First-principles data

Calculations on Cd4TeSe2S in No. 111 with Stillinger-Weber (force field) yield an average volume per atom of 28.4 Å3/atom.
With rev-vdW-DF2, we obtain for GeBiSbTe4 in R3m an average volume per atom of 31.8 Å3/atom.
With DFT-LDA, we obtain for GaSb (gallium antimonide) in No. 129 an average volume per atom of 24.2 Å3/atom.
Calculations on ordered Sn0.5Ge0.5O2 in No. 65 with DFT (PBEsol) yield an average volume per atom of 10.8 Å3/atom.
With PET-OMAD-S+D3(BJ) (machine-learned potential), we obtain for B2Te5 in No. 87 an average volume per atom of 23.4 Å3/atom.
Calculations on PbSnSSe in No. 160 with DFT (PBEsol) yield an average volume per atom of 25.9 Å3/atom.
Calculations on ordered Cd0.25Hg0.75Se in No. 215 with DFT (PBE) yield an average volume per atom of 30.6 Å3/atom.
With PET-OMat-S (machine-learned potential), we obtain for ordered Hf0.5Ti0.5C in No. 166 an average volume per atom of 11.4 Å3/atom.
With DFT (r2SCAN), we obtain for CoCuGe2 in No. 31 an average volume per atom of 13.7 Å3/atom.
Calculations on AlSb (aluminum antimonide) with DFT-LDA yield an average volume per atom of 28.4 Å3/atom. In experiments on it, the volume is 28.86 Å³/atom (diffraction).
With DFT (r2SCAN), we obtain for Hf3VN4 in No. 12 an average volume per atom of 10.8 Å3/atom.
Calculations on ordered Mg2Si0.75Ge0.25 in No. 221 with DFT (PBE) yield an average volume per atom of 21.6 Å3/atom.
With DFT (PBEsol), we obtain for VTaC2 in No. 174 an average volume per atom of 10.5 Å3/atom.
Calculations on AlFe2Co3 in P-3m1 with DFT (PBEsol) yield an average volume per atom of 11.1 Å3/atom.
Calculations on Cs2NaTaS4 in No. 70 with DFT (PBEsol) yield an average volume per atom of 34.6 Å3/atom.
Calculations on SrPtSi in P213 with PET-MAD-S 1.6 (machine-learned potential) yield an average volume per atom of 23.0 Å3/atom.
Calculations on Cd2Zn3S3Te2 in R3m with DFT (PBEsol) yield an average volume per atom of 24.8 Å3/atom.
With DFT (PBEsol), we obtain for ordered Hf0.5Zr0.5O2 in No. 11 an average volume per atom of 11.0 Å3/atom.
Calculations on Ga2AsBi in No. 160 with DFT-LDA yield an average volume per atom of 26.2 Å3/atom.
Calculations on Si in C2/m with DFT (PBEsol) yield an average volume per atom of 20.8 Å3/atom. Measurements on Si (Fd-3m) find a volume of 20.02 Å³/atom (300 K, diffraction).
With PET-OMat-S (machine-learned potential), we obtain for Si3GeSn2 in Imm2 an average volume per atom of 25.7 Å3/atom.
With DFT-LDA, we obtain for Bi2InSbS2Te4 in No. 6 an average volume per atom of 29.0 Å3/atom.
Calculations on rocksalt lithium hydride with rSCAN yield an average volume per atom of 8.0 Å3/atom. Experimentally, it has a volume of 8.16 Å³/atom (diffraction).
Calculations on GaAl4Sb5 in R3m with DFT (PBEsol) yield an average volume per atom of 29.2 Å3/atom.
With rVV10, we obtain for ordered W0.5Mo0.5O3 in No. 6 an average volume per atom of 12.9 Å3/atom.
Calculations on CaMg2Ni3H9 in No. 164 with MACE-MPA-0 (machine-learned potential) yield an average volume per atom of 7.9 Å3/atom.
With DFT (PBE), we obtain for ordered Al1.5In0.5O3 in No. 8 an average volume per atom of 10.9 Å3/atom.
Calculations on Li2TaNbO6 in No. 146 with DFT (PBEsol) yield an average volume per atom of 10.5 Å3/atom.
With PET-OMat-S (machine-learned potential), we obtain for Ba2Bi3 in No. 71 an average volume per atom of 39.8 Å3/atom. In the lab, it shows a volume of 38.43 Å³/atom (293 K, diffraction).
With DFT (PBEsol), we obtain for 9R Li in R-3m an average volume per atom of 20.1 Å3/atom. Experimentally, Li (R-3m) has a volume of 21.06 Å³/atom (20 K, diffraction).
Calculations on Si2Sb3AsO14 in No. 143 with DFT (r2SCAN) yield an average volume per atom of 14.2 Å3/atom.
With SevenNet-l3i5 (machine-learned potential), we obtain for TiSiCO6 in No. 3 an average volume per atom of 13.5 Å3/atom.